Simulation summary

Crystal & Symmetry & experiment & Functional & Atomic volume [Å^3/atom] \\
\hline
hexagonal VZn3 & No. 194 & VZn3 (Pm-3m): volume 14.24 Å³/atom (diffraction) & TPSS & 13.5 \\